Computed values

With r2SCAN+rVV10, we obtain for KSH (P21/m) an incompressibility of 18 GPa.
With r2SCAN+rVV10, we obtain for Tb5SiTe4 (I4/m) an incompressibility of 68 GPa.
With r²SCAN, we obtain for Ti3VC2 (Imma) an incompressibility of 199 GPa.
With r²SCAN, we obtain for Ir16Si15As (Cm) an incompressibility of 221 GPa.
With r²SCAN, we obtain for MgCdTeSe (R3m) an incompressibility of 43 GPa.
Calculations on MgTiGa2 (P4/mmm) with r²SCAN yield an incompressibility of 85 GPa.
Calculations on Th5As4Te (C2/m) with r²SCAN yield an incompressibility of 99 GPa.
Calculations on Y4Ti3SnO14 (R-3m) with r2SCAN+U yield an incompressibility of 198 GPa.
Calculations on Tl3SbO4 (P63) with r2SCAN+rVV10 yield an incompressibility of 9 GPa.
With r2SCAN+U, we obtain for MnSn2O6 (P42/mnm) an incompressibility of 216 GPa.
Calculations on Zr3CN2 (P-3m1) with r²SCAN yield an incompressibility of 250 GPa.
Calculations on Hg3GeO4 (P1) with r²SCAN yield an incompressibility of 37 GPa.
With r²SCAN, we obtain for SrScPt (P4/nmm) an incompressibility of 42 GPa.
Calculations on YFe3 (P63/mmc) with r²SCAN yield an incompressibility of 111 GPa.
With r²SCAN, we obtain for Zr6Cr7 (C2/m) an incompressibility of 82 GPa.
Calculations on monetite (CaHPO4) (P1) with r²SCAN yield an incompressibility of 80 GPa.
Calculations on FeB (Cmcm) with r²SCAN yield an incompressibility of 256 GPa. In the lab, FeB (Pnma) shows a bulk modulus of 248 GPa (powder, X-ray diffraction in a diamond anvil cell to 24 GPa).
Calculations on Nb3Co4B7 (Cmcm) with r²SCAN yield an incompressibility of 297 GPa.
With r²SCAN, we obtain for Sr3ScCrO6 (R-3c) an incompressibility of 123 GPa.
Calculations on Co12Pt17 (I-43m) with r²SCAN yield an incompressibility of 237 GPa.
Calculations on BaRh3Ge2 (Imma) with PBEsol yield an incompressibility of 138 GPa.
Calculations on SrZn11 (I41/amd) with r²SCAN yield an incompressibility of 82 GPa.
Calculations on CdSO3 (P21/c) with r²SCAN yield an incompressibility of 47 GPa.
With r2SCAN+U, we obtain for Cu2MgV2O8 (P-1) an incompressibility of 63 GPa.
Calculations on Sc4Rh3Cu (Im-3m) with r²SCAN yield an incompressibility of 135 GPa.
With LDA, we obtain for Ti2MoPb (P4/mmm) an incompressibility of 149 GPa.
Calculations on Ag3SnTe4 (I-42m) with r²SCAN yield an incompressibility of 43 GPa.
With r2SCAN+rVV10, we obtain for Bi4Te5S (C2/m) an incompressibility of 30 GPa.
Calculations on Cd3(BO3)2 (P-1) with r²SCAN yield an incompressibility of 110 GPa.
Calculations on Na6Sn2Se7 (C2/c) with r2SCAN+rVV10 yield an incompressibility of 23 GPa.
Calculations on Ta4WGeB2 (I4/mcm) with r²SCAN yield an incompressibility of 266 GPa.
Calculations on Cs2CaCl4 (I4/mmm) with r2SCAN+rVV10 yield an incompressibility of 22 GPa.